At the RPA@r2SCAN level, tetragonal Ni<sub>4</sub>Al (I4/m, No. 87) shows a ΔE<sub>f</sub> of -0.26 eV per atom.

At the HSE06 level, hexagonal Ni<sub>2</sub>AgCuIn<sub>2</sub> (P-6m2, No. 187) shows a ΔE<sub>f</sub> of 0.09 eV per atom.

According to r²SCAN, trigonal CsMnVF<sub>6</sub> (P-31m, No. 162) has a ΔE<sub>f</sub> of -3.07 eV per atom.

According to HSE06+D3(BJ), trigonal NbMo<sub>2</sub>S<sub>4</sub>Se<sub>2</sub> (P3m1, No. 156) (remark: doubtful: it includes the strain energy of another functional's geometry) has a ΔE<sub>f</sub> of -0.95 eV per atom.

At the r2SCAN+D3(BJ) level, monoclinic NbVSe<sub>4</sub> (Pm, No. 6) shows a ΔE<sub>f</sub> of -0.92 eV per atom.

At the HSE06+D3(BJ) level, orthorhombic HfTiTe<sub>4</sub> (Imma, No. 74) (remark: doubtful: it includes the strain energy of another functional's geometry) shows a ΔE<sub>f</sub> of -0.84 eV per atom.

At the HSE06 level, monoclinic PdAg<sub>2</sub>Sn<sub>4</sub> (C2/m, No. 12) shows a ΔE<sub>f</sub> of -0.15 eV per atom.

According to r²SCAN, orthorhombic BaFe<sub>2</sub>Ga<sub>5</sub> (Immm, No. 71) has a ΔE<sub>f</sub> of -0.16 eV per atom.

At the LDA level, rhombohedral Ti<sub>3</sub>Mo<sub>2</sub> (R-3m, No. 166) (remark: doubtful: it includes the strain energy of another functional's geometry) shows a ΔE<sub>f</sub> of -0.10 eV per atom.

At the MS-B86bl level, NiSi2 (C2/m) (remark: doubtful: it includes the strain energy of another functional's geometry) shows a ΔE<sub>f</sub> of -0.21 eV per atom. In experiments on NiSi2 (Fm-3m), the formation enthalpy is -87.7 kJ/mol, or -0.303 eV/atom (thermochemical value of Oelsen and Samson-Himmelstjerna).

According to PBEsol, Zn5HgS6 (P1) has a ΔE<sub>f</sub> of -0.55 eV per atom.

At the MS1 level, rhombohedral SrIn<sub>2</sub>SnO<sub>6</sub> (R-3, No. 148) (remark: doubtful: it includes the strain energy of another functional's geometry) shows a ΔE<sub>f</sub> of -1.97 eV per atom.

According to PBEsol, tetragonal SrSnO<sub>3</sub> (P4/mbm, No. 127) has a ΔE<sub>f</sub> of -2.34 eV per atom.

According to vdW-DF-cx, tetragonal LaTa<sub>2</sub>Si<sub>2</sub>C (P4/mmm, No. 123) (remark: doubtful: it includes the strain energy of another functional's geometry) has a ΔE<sub>f</sub> of -0.65 eV per atom.

According to PET-OMat-S (machine-learned potential), rhombohedral Ag<sub>2</sub>TiBr<sub>6</sub> (R-3, No. 148) (remark: doubtful: it includes the strain energy of another functional's geometry) has a ΔE<sub>f</sub> of -0.91 eV per atom.

According to HSE06, tetragonal CoNiAgAl<sub>3</sub> (I4/mmm, No. 139) (remark: doubtful: it includes the strain energy of another functional's geometry) has a ΔE<sub>f</sub> of -0.36 eV per atom.